Q: What does optB88-vdW give for Ba3In2O6 (space group I4/mmm) (+1.5% uniaxial strain along [100], other dimensions held)?
A: The computed band-gap energy is 0.90 eV.
In experiments on unstrained Ba3In2O6 (tetragonal, I4/mmm), the band gap is 2.8 eV (powder).

Task: estimate the HSEsol result for CoPd3In2 (space group Cm).
Answer: computed band-gap energy 0.00 eV

Task: estimate the r2SCAN+D3(BJ) result for Sn2CdO3 (space group Pmn2_1) (on the lattice of Sn2MgO3).
Answer: hole conductivity effective mass (directional harmonic mean) 0.369 m0

Task: estimate the r2SCAN result for Cu4ZnGa3 (space group R-3m) (on the lattice of Co4ZnGa3).
Answer: average DOS within approximately ±0.2 eV of the Fermi level 0.191 states/eV per atom